Computed values

Formula  Space group  Case  Functional  Remark  Result  experiment
TiNiSi₂  P4/mmm  (001) plane strained biaxially by +1.5%  DFT-LDA  -  lowest zone-center optical phonon frequency (negative if imaginary) 85.30 cm-1  -
CdI2-type PtSe₂  -  (0001) plane strained biaxially by -3%  vdW-DF-cx  -  density of electronic states g(E) within roughly 0.2 eV on either side of the Fermi level 0.232 states/eV per atom; ⟨vF⟩ 4.111 10⁵ m/s; energy difference ΔE with respect to the unstrained lattice 21.14 meV/atom; average in-plane stress (tensile positive) -5.531 GPa  -
MoW₂S₉  Cmmm  at 3 gigapascals  GFN1-xTB (tight binding)  -  average volume per atom 26.5 Å^3/atom  -
MgSiO₃ ilmenite  -  (0001) plane strained biaxially by +3%  DFT (r2SCAN)  -  average volume per atom 9.2 Å^3/atom  unstrained MgSiO3 (R-3): volume = 8.75 Å³/atom (diffraction)
Cu₂HgSiSe₄  I4̄  at 4 gigapascals  DFT (PBEsol)  -  volumetric strain -4.830 %  -
LuGaAl₂O₆  R3  -  DFT (PBE)  doubtful  orientationally averaged effective hole mass (harmonic average) 3.211 m0  -
InAl₃O₆  R3  -  MACE-MPA-0 (machine-learned potential)  -  compression modulus 202 GPa  -
GeSi₅C₂  R3m  (0001) plane strained biaxially by +2%  DFT (PBEsol)  -  a-axis lattice constant 3.365 Å; lattice parameter c 35.92 Å; density ρ 3.354 g/cm3; average nearest-neighbor distance 2.071 Å; min. C–1NN distance 1.898 Å; maximum first-shell bond length around carbon 2.022 Å  -
InAl₂PAs₂  Imm2  -  DFT (PBE)  doubtful  mean electronic dielectric constant ε∞ 10.25; static refractive index n(0) averaged over directions 3.202  -
MoSeTe  P-6m2  -  PBE+D3(BJ)  -  compression modulus 53 GPa  -
MgZnO₂  C2/m  uniaxial strain ∥ [010]: +2%  r2SCAN+D3(BJ)-ATM  -  average volume per atom 9.5 Å^3/atom  -
Na₆ZnSn₂  C2/m  (010) plane strained biaxially by -0.8%  DFT-LDA  -  density of electronic states g(E) within roughly 0.2 eV on either side of the Fermi level 0.099 states/eV per atom; energy difference ΔE with respect to the unstrained lattice 0.434 meV/atom; average in-plane stress (tensile positive) -0.404 GPa  -
MoPI  P6̄m2  at 4 gigapascals  rev-vdW-DF2  -  density of electronic states g(E) within roughly 0.2 eV on either side of the Fermi level 0.684 states/eV per atom  -
B2 MgY  -  CsCl-type input structure  MEAM (force field)  -  polycrystalline shear modulus in the Voigt-Reuss-Hill approximation 22.26 GPa; isotropic Young's modulus in the Voigt–Reuss–Hill (VRH) scheme 57.32 GPa; c11 64.83 GPa; c12 35.03 GPa; c44 29.14 GPa; polycrystalline Poisson's ratio ν (Hill average) 0.287  shear modulus = 26.8 GPa (Voigt average from measured stiffnesses), C11 = 53.3 GPa, C12 = 36.4 GPa, C44 = 39 GPa
TaNbO5  P21/m  +1.12% shear strain between [100] and [010]  DFT (PBEsol)  -  electron effective mass 0.56 m0  -
MgPdF₄  Cmmm  -  PW91  -  density of electronic states g(E) within roughly 0.2 eV on either side of the Fermi level 0.888 states/eV per atom  -